First-principles data

Crystal & Space group & System & Theory & Remark & Result & measured \\
\hline
TiSnSSe3 & - & two-dimensional crystal, ε = +2% along the shortest lattice translation, zero transverse strain & GGA-PBE & doubtful & energy relative to the unstrained structure 3.060 meV/atom & - \\
tetragonal Ba2ZrTiO6 & #123 & +1.5% shear, axes [001] and [100] & GGA-PBEsol & - & energy relative to the unstrained structure 0.985 meV/atom; shear stress 1.538 GPa & - \\
CoMnO2 & R-3m & - & GGA-PBE & - & atomic volume 10.2 A^3/atom & - \\
rhombohedral ordered AlP0.5As0.5 & #160 & (11-20)-plane biaxial strain: -1.2% & PET-OMAD-S+D3(BJ) (machine-learned potential) & - & atomic volume 20.8 A^3/atom & - \\
rhombohedral KNbS3 & #160 & under uniaxial strain of -0.75% in the [0001] direction & GGA-PBE & - & strain averaged over the two transverse directions 0.172 % & - \\
ZnGa6SiN8 & P-42m & +1.2% shear strain between [110] and [001] & PET-OMat-S (machine-learned potential) & - & energy relative to the unstrained structure 0.751 meV/atom; shear stress 1.726 GPa & - \\
Sc2SeTe2 & - & sheet & GGA-PBE & - & wavenumber of the lowest-lying optical phonon at the Brillouin zone centre (negative if imaginary) 46.47 1/cm & - \\
Mg2AgZn & Fm-3m & - & GGA-PBE & - & unit-cell parameter a 6.639 Å; mass per unit volume 5.036 g/cm^3; average nearest-neighbor distance 2.875 Å & - \\
monoclinic ordered Si0.5Ge0.125Sn0.375 & #3 & (001)-plane biaxial strain: -3% & r2SCAN+rVV10 & - & DOS near EF (about ±0.2 eV) 0.027 states/eV per atom & - \\
rhombohedral NaVSe2 & #166 & - & GGA-PBEsol & - & net magnetic moment μ 0.50 μB/atom & - \\
cubic ordered CdSe0.75S0.25 & #215 & (001) biaxial strain, ε∥ = +1%, ε⊥ = 0 & HSE06@PBE & - & calculated Eg (direct) 1.322 eV & - \\
hexagonal NbSi2 & #191 & - & MACE-MPA-0 (machine-learned potential) & - & total energy with respect to the P6422 structure 510.9 meV/atom & - \\
AlB2-type CrB2 & - & - & GGA-PBEsol & - & DOS near EF (about ±0.2 eV) 0.765 states/eV per atom; average Fermi velocity 2.817 10⁵ m/s; near-EF spin polarization 46.11 %; maximum local spin moment 0.947 Bohr magnetons & ordered moment = 0.5 μB (for Cr, in a cycloidal order, by neutron scattering, on a very thin sample) \\
tetragonal KBiHf2O6 & #123 & - & MACE-MPA-0 (machine-learned potential) & without LO-TO splitting & maximum zone-center phonon frequency (no LO-TO splitting) 772 1/cm & - \\
BiSb3S6 & - & two-dimensional crystal, +2% in-plane uniaxial strain perpendicular to the shortest lattice vector & GGA-PBE & - & hole conductivity effective mass (directional harmonic mean) 5.186 m_e; energy relative to the unstrained structure 0.143 meV/atom; σ2D (uniaxial, tensile positive) 0.099 N/m & - \\
tetragonal MgSn3O4 & #99 & - & HSE06@PBE & - & calculated VBM–CBM gap 1.77 eV & - \\